First-principles data

Mg3TiNi4 (P4/mmm), (110) surface, 10.5 Å film by HISS → calculated band gap 0.00 eV
tetragonal Fr₂RbNbTe₄ (No. 121), (100)-oriented surface, t_film = 13.8 Å by HSE06 (remark: doubtful: the cells may differ in a second way, such as a distortion that only some of them made, so their differences needn't come from the stated change) → calculated band gap 1.80 eV
orthorhombic CoNi₂Te₂ (No. 72) by PBEsol → calculated band gap 0.00 eV
IrCo₂Al, (110) film, film thickness ~7 Å by HSE06 → calculated band gap 0.00 eV
orthorhombic ZrTiTa₂Ge₂ (No. 63) by r²SCAN → calculated band gap 0.00 eV
rhombohedral HfS₂ (No. 166), sheet, 2 ML by LDA → calculated band gap 0.80 eV; vs experiment: bulk HfS2 (phase not stated): band gap = 2.0 eV (bulk)
hexagonal RbVBr₃ (No. 194) by PBEsol+DMFT → calculated band gap 2.69 eV
monoclinic Sc₅Ga₂N₇ (No. 12), (100)-oriented surface, t_film = 9.8 Å by HSE06 → calculated band gap 2.05 eV
Hf₂AlC MAX phase (No. 194) by HSE12 → calculated band gap 0.00 eV
orthorhombic Ga₂AlP₃ (No. 22) by PBEsol → calculated band gap 0.00 eV
BaPb3S4 (P4/mmm) by HSE06 → calculated band gap 1.50 eV
PtIn2 (Fm-3m), (311) surface, 3.8 Å film by HSE12 → calculated band gap 0.00 eV
orthorhombic YGe (No. 62), (100)-oriented surface, t_film = 3.9 Å by HSE06 → calculated band gap 0.00 eV; vs experiment: bulk YGe (Cmcm): band gap = 0 eV (metallic, no gap)
rhombohedral MgZn₃V₂O₈ (No. 166) by PBEsol+DMFT → calculated band gap 0.28 eV
tetragonal TiCoCu₂ (No. 123) by HSE06 → calculated band gap 0.00 eV
PtZnIn, (110) film, approx. thickness 11 Å, Ga instead of the outermost In by HISS → calculated band gap 0.00 eV
rhombohedral SrCoNi₂ (No. 166), (112̄0)-oriented surface, t_film = 6.0 Å by PBEsol → calculated band gap 0.00 eV
monoclinic PbZrO₃ (No. 14), (010)-oriented surface, t_film = 11.1 Å by HSE06 → calculated band gap 3.88 eV
tetragonal BiOBr (No. 129), sheet, 2 ML by HSE06+D3 → calculated band gap 3.29 eV; vs experiment: bulk BiOBr (P4/nmm): band gap = 2.87 eV
TiPt4, (001) film, about 14 Å thick (on the ordered crystal's own axes), with Ni for the outermost Pt by HISS+SOC → calculated band gap 0.00 eV
monoclinic Ti₆CN₃ (No. 11), (001)-oriented surface, t_film = 8.3 Å by HSE06 → calculated band gap 0.00 eV
YMnAu4, (110) film, about 8 Å thick, with Ag for the outermost Au by HSE06 → calculated band gap 0.00 eV
hexagonal LaFI₂ (No. 194), sheet, 2 ML by BLYP+D3(BJ) → calculated band gap 2.52 eV
Ru2IrO6 (P-3m1) by LDA → calculated band gap 0.00 eV
AgInS2 (Pna21), (100) surface, 14.0 Å film by HSEsol → calculated band gap 1.70 eV; vs experiment: bulk AgInS2 (Pna21): band gap = 1.94 eV (powder, diffuse reflectance)
Ti5WMn4 (P4/mmm) by r²SCAN → calculated band gap 0.00 eV
orthorhombic YSc₂N₃ (No. 59), (100)-oriented surface, t_film = 9.7 Å by HSE06 → calculated band gap 1.48 eV
orthorhombic NbCo₅ (No. 65) by HSE06 → calculated band gap 0.00 eV
trigonal HfNiAuAl (No. 164), (101̄0)-oriented surface, t_film = 3.7 Å by HISS → calculated band gap 0.00 eV
orthorhombic PbS₂ (No. 58), (001)-oriented surface, t_film = 10.9 Å by HISS → calculated band gap 1.06 eV
rhombohedral CuCoS₂ (No. 166), (112̄0)-oriented surface, t_film = 8.3 Å by HSE06 → calculated band gap 1.27 eV
orthorhombic Li₂TlCl₃ (No. 71), (010)-oriented surface, t_film = 5.1 Å by PBEsol → calculated band gap 4.40 eV